## tetragonal Pb2GeO4 (lead orthogermanate) (P42/mbc, #135)
G₀W₀@r²SCAN (with r²SCAN's spin-orbit coupling added) results
theoretical direct QP gap (G₀W₀+SOC): 3.36 eV
theoretical G₀W₀+SOC gap difference Eg(direct) − Eg(fundamental): 0.03 eV

## ZrCuSi (Pnma), pH: 7
a Pourbaix diagram (r²SCAN, with tabulated energies of ions and oxides) results
Pourbaix decomposition energy at pH 7 and 1.23 V: 6.39 eV/atom
mole fraction of constituent elements other than O and H leached or evolved as gas at 1.23 V, pH 7: 0.00 %
volume ratio of oxygen-containing solid products to the parent phase at pH 7 and 1.23 V: 1.9

## B2 magnesia (110) surface
r²SCAN+rVV10 results
semi-local DFT electron affinity (EA): 0.72 eV
ionisation energy I at the semilocal level: 4.30 eV
expt.: MgO (Fm-3m): electron affinity = 1 eV, ionisation energy = 6.7 eV (MIES)

## triclinic Fe9O10 (120) surface (P-1, #2)
r²SCAN+U+rVV10 results
surface formation energy: 1.1 J m-2

## α-zinc orthophosphate
HSE06 results
net spin moment: 0.0 μB/atom

## TaMnPt2 (P4/mmm), neutral Mn vacancy, Mn-rich
r2SCAN results
defect formation enthalpy ΔHf: 2.2 eV

## trigonal Zr2PCl2 (P-3m1, #164)
r²SCAN+D4 results
net spin moment: 0.0 μB/atom

## orthorhombic cadmium orthostannate (010) surface
HSE06, as a correction to r²SCAN results
EA (HSE06): 4.86 eV
HSE06 ionisation potential (IP): 6.91 eV

## monoclinic RuGe2 (20-1) surface (C2/m, #12)
RPBE results
remark: on (20−1), next to Ge
DFT-RPBE H2O dissociation barrier starting from the gas-phase molecule: 0.67 eV
RPBE energy of the H2O dissociation transition state relative to the gas-phase molecule and clean surface: 0.666 eV
RPBE energy of H2O fragments coadsorbed on neighboring sites: 0.00 eV

## orthorhombic bismuth tantalate, H_i defect
the study of a defect (r²SCAN, against HSE06's band edges) results
E_form (mid-gap Fermi level, growth conditions favoring the defect): 0.19 eV

## monoclinic Zn3Mo2O9 (P21/m, #11), Co_i defect
r²SCAN, against HSE06's band edges results
donor level below the CBM: 0.71 eV
acceptor energy level EA measured from the top of the valence band: 4.14 eV
trap depth of the deepest defect level, relative to the nearest band edge: 2.13 eV

## tetragonal AgHg2AlTe4 (I-42m, #121)
r2SCAN results
volume: 33 Å³/atom

## HfNbC2 (R3m)
r2SCAN results
volume: 12 Å³/atom

## SrPd2Bi2 (P21/m)
r²SCAN+rVV10 results
G-modulus: 17 GPa
elastic modulus: 47 GPa

## Ba15CaTi24O64 (Cm)
HSE06 results
theoretical energy gap including spin-orbit interaction: 4.32 eV

## rhombohedral LaBi16Sc15O48 (R3, #146)
r²SCANh results
net spin moment: 0.0 μB/atom